- Na3Ba3PBi2(10-10) surface in P-62m, d_slab = 14.5 Å: HSE06 computed Eg (direct) 0.713 eV
- KCeSiS4 in P2_1: PBEsol (remark: doubtful) computed largest gap near EF 1.880 eV; vs observed: band gap 2.68 eV (powder, diffuse reflectance)
- SrS3(0 1 0) surface in Aea2, d_slab = 16.1 Å: HSE06 mean distance to the closest neighbouring atom 2.298 Å, distance between the top and bottom atomic planes of the slab 14.87 Å, shortest nearest-neighbor distance 2.063 Å
- BaSe3 in Cmcm: PBEsol computed band-gap energy 0.00 eV; vs observed: BaSe3 (P-421m): band gap 1.6 eV (powder, optical absorption edge)
- PtNiCu2Al6 in Cm, (010) surface, 8.3 Å film: LDA work function 4.72 eV
- ordered Na0.5Li0.5O(11-20) surface in P6_3/mmc, d_slab = 4.9 Å: WC electron affinity (EA) 1.58 eV
- InGa2Al3Sb6 in R3: PBEsol V/N 29.8 Å³/atom
- elpasolite Cs2NaYCl6, neutral Cl vacancy (V_Cl), supercell of 30 atoms: LDA total magnetic moment per cell 1 Bohr magnetons, highest spin moment of any atom 0.618 Bohr magnetons
- ZrIr2In in I4/mmm, (100) surface, 8.6 Å film: HSE06 mean density of states in a window of roughly ±0.2 eV centred on EF 0.361 states/eV per atom
- ScSiTe3 in P-31m: r²SCAN+D3(BJ) V/N 30.5 Å³/atom
- Sr2CN2F2 in P-3m1, (10-11) surface, 9.6 Å film: HISS computed Eg (direct) 4.990 eV
- TaNb2O6 in P42/mnm, (001) surface, 8.7 Å film: r²SCAN+D3(BJ) mean density of states in a window of roughly ±0.2 eV centred on EF 0.413 states/eV per atom
- LaY4Au5(1 1 0) surface in P4/mmm, d_slab = 10.0 Å: HISS (remark: doubtful) mean density of states in a window of roughly ±0.2 eV centred on EF 0.728 states/eV per atom
- RuPt7Al8 in Pm-3m: r2SCAN (remark: doubtful) mean density of states in a window of roughly ±0.4 eV centred on EF 0.377 states/eV per atom, mixing enthalpy with respect to Pm-3m RuAl and Pm-3m PtAl -19.34 meV/atom
- Zr3Ti2TaN6(0 1 0) surface in C2/m, d_slab = 4.7 Å: r²SCAN+SOC (remark: doubtful: it includes the strain energy of another functional's geometry) surface energy per unit area 2.70 J m⁻²
- LaIr in P63/mmc, Sr substituting for La, 1 in 16: r2SCAN substitution energy 1.51 eV
- SnGe7Te4 in Cm: SCAN+rVV10 E_form 0.04 eV atom⁻¹
- Pb2HgF6(0 0 1) surface in Immm, d_slab = 12.2 Å: PET-MAD-S 1.6 (machine-learned potential) surface energy per unit area 0.32 J m⁻²
- TaNb3Pt4Si4 in Pm: PET-OMat-S (machine-learned potential) transverse elastic wave velocity in the polycrystal 2.689 km s⁻¹, Debye temperature ΘD from the average sound velocity 360.6 K
- ordered Hf0.25Zr0.75P in Pm-3m, Sb replacing P (Sb_P) (next to 2 Hf and 4 Zr), 1 out of 16: r²SCAN+SOC substitution energy 2.14 eV
- anticotunnite Li2O, Fe replacing Li (Fe_Li) (3-fold site), 1 out of 16: r2SCAN length of lattice vector a 5.111 Å, unit cell dimension b 3.088 Å, c 5.948 Å, change in average atomic volume 3.454 %
- anti-NiAs-type NbN, In replacing Nb (In_Nb), 1 out of 18: r²SCAN+SOC mean density of states in a window of roughly ±0.4 eV centred on EF 0.257 states/eV per atom
- Bi2Sb2Se3Te3 in P2/m, freestanding sheet, layer count 2: HSE06+D3 mean distance to the closest neighbouring atom 2.898 Å, out-of-plane distance between the outermost atoms 17.79 Å, average spacing between adjacent layers 10.17 Å
- Ni3Sn-type Ti3In, Pb replacing In (Pb_In), 1 out of 6: r2SCAN mean density of states in a window of roughly ±0.4 eV centred on EF 1.081 states/eV per atom
- Y4Sc4CdIn23 in I4/mmm: r²SCAN+SOC mean density of states in a window of roughly ±0.4 eV centred on EF 0.405 states/eV per atom
- Ta5Rh4Pd in P4/mmm, (101) surface, 11.2 Å film: r2SCAN surface energy per unit area 2.73 J m⁻²
- UPt(0 0 1) surface in Cmcm, d_slab = 7.9 Å: LDA work function 4.00 eV
- CsLiHgSe2 in Cmme, In replacing Hg (In_Hg), 1 out of 6: vdW-DF3-opt2 (remark: doubtful: it includes the strain energy of another functional's geometry) substitution energy 0.87 eV
- ordered W0.75Mo0.25 in Fm-3m, neutral Mo antisite on the W site (Mo_W) (next to 4 Mo and 4 W), supercell of 32 atoms: PBEsol (remark: doubtful) mean density of states in a window of roughly ±0.4 eV centred on EF 0.569 states/eV per atom
- Ti6RuCu5(0 1 0) surface in Cmm2, d_slab = 13.1 Å: PET-MAD-S 1.6 (machine-learned potential) surface energy per unit area 1.89 J m⁻²
- Hf3Se2, freestanding sheet: r2SCAN work function 3.91 eV
- CoSb2-type RhP2(1 0 0) surface, d_slab = 10.6 Å: SCAN+rVV10 (remark: doubtful: it includes the strain energy of another functional's geometry) surface energy per unit area 1.42 J m⁻²